Computed values

| Compound | Symmetry | Case | experimental value | Method | Remark | Result |
|---|---|---|---|---|---|---|
| V2RhGa | I4/mmm | Zn substituting for Ga, 1 in 8 | - | DFT-r2SCAN | - | substitution energy 0.77 eV |
| Au5 Sc1 | C2/m, No. 12 | (010) surface plane, 6.1 Å slab | - | MS1 | - | computed E_gap 0.00 eV |
| Cu2MoSe4 | - | sheet | - | HSE12s | - | ionization potential 5.98 eV |
| Al1 Cu1 | P21/m, No. 11 | (010) surface plane, 6.0 Å slab | - | DFT-r2SCAN | - | D(E) averaged from about 0.2 eV below to about 0.2 eV above E_F 0.432 states/eV per atom |
| InSbSe3 | P3m1 | sheet, 2 layers | bulk InSbSe3 (Pnma): band gap 0.92 eV (optical measurement) | r2SCAN+D3(BJ)-ATM | - | computed lowest direct band-gap energy E_dir 0.977 eV |
| Ag2 Cu1 S4 Sn1 | I-4, No. 82 | - | - | AM05 | - | D(E) averaged from about 0.4 eV below to about 0.4 eV above E_F 0.566 states/eV per atom |
| PdAuIn2 | P-3m1 | (10-10) surface, 3.6 Å film | - | BEEF-vdW | doubtful | work function Φ 4.24 eV |
| Al1 Ni1 Ta4 | P4/mcc, No. 124 | Al-site Sn (Sn(Al)), 1-in-4 replacement | - | DFT-PBEsol | - | substitution energy 0.66 eV |
| lanthanum(II) bromide (LaBr2) | R3m, No. 160 | two-dimensional crystal, 2-layer | - | BEEF-vdW | - | D(E) averaged from about 0.2 eV below to about 0.2 eV above E_F 1.607 states/eV per atom |
| Co2 Ni2 Ru3 | Cm, No. 8 | - | - | DFT-r2SCAN | - | computed E_gap 0.00 eV |
| P1 Ru1 Sr1 | P4/nmm, No. 129 | (100) surface plane, 4.0 Å slab | - | DFT-HSE06 | - | computed E_gap 0.00 eV |
| alpha-iron disilicide | - | Fe-site Cd (Cd(Fe)), 1-in-8 replacement | - | DFT-r2SCAN | - | D(E) averaged from about 0.4 eV below to about 0.4 eV above E_F 0.223 states/eV per atom; spin polarisation near the Fermi level 31.31 %; net spin magnetic moment per cell 6.015 Bohr magnetons; largest atomic spin magnetic moment 1.138 Bohr magnetons |
| copper germanium telluride (Cu2GeTe3) | Cc, No. 9 | neutral interstitial H (H(i)), supercell of 36 atoms | - | DFT-r2SCAN | - | D(E) averaged from about 0.4 eV below to about 0.4 eV above E_F 0.248 states/eV per atom |
| Cr3 V13 | Amm2, No. 38 | neutral interstitial H (H(i)), supercell of 32 atoms | - | DFT-r2SCAN | - | largest displacement magnitude among host-lattice atoms 0.085 Å |
| C8 Hf2 Mo3 Ta3 | P1, No. 1 | neutral Ta vacancy (V(Ta)) (site 3 of 3), vs. pure elements, 32 atoms/cell | - | PET-OMAD-S (machine-learned potential) | - | ΔE_f 4.83 eV |
| Ir3 Si1 | I4/mcm, No. 140 | Si-site Bi (Bi(Si)), doped with 25% bismuth | - | DFT (LDA) | doubtful: the average over energy may be far from the value at the Fermi level itself, and can even change the other way | D(E) averaged from about 0.4 eV below to about 0.4 eV above E_F 0.601 states/eV per atom |
| ordered Sn0.4375Ge0.375Si0.1875 | Pm, No. 6 | - | - | PBE0-1/3 | doubtful: the cell isn't fully relaxed | computed max. energy gap near E_F 0.790 eV; computed E_LUMO − E_HOMO 0.790 eV |
| titanium(II) chloride (TiCl2) | Fmm2, No. 42 | Ti-site Nb (Nb(Ti)), 1-in-12 replacement | - | SevenNet-l3i5 (machine-learned potential) | doubtful: it includes the strain energy of another functional's geometry | substitution energy 1.02 eV |
| Cu4 Mn1 S5 | I-4, No. 82 | (100) surface plane, 8.1 Å slab | - | vdW-DF2 | - | computed E_gap 0.00 eV |
| Al1 Ba1 Cu2 | - | (10-10)-oriented film, about 7 Å thick, orientation given in the ordered crystal's axes, with cobalt in place of the outermost copper | - | DFT (LDA) | doubtful | D(E) averaged from about 0.2 eV below to about 0.2 eV above E_F 0.825 states/eV per atom |
| Hf1 Nb1 S8 Zr2 | C2/m, No. 12 | two-dimensional crystal, 1 ML | - | rev-vdW-DF2 | - | work function Φ 5.67 eV |
| Fe1 Pt4 | R-3m, No. 166 | - | - | DFT-PBEsol | - | magnetic moment 0.71 μB/atom |
| YSc2Al | P4/mmm | - | - | DFT (LDA) | - | D(E) averaged from about 0.4 eV below to about 0.4 eV above E_F 1.226 states/eV per atom |
| Co2 Ni4 Pt1 | Imm2, No. 44 | (010) surface plane, 3.5 Å slab | - | DFT-PBEsol | - | average distance from each atom to its closest neighbor 2.378 Å; slab thickness between the outermost nuclei 1.864 Å; minimum nearest-neighbour distance 2.343 Å |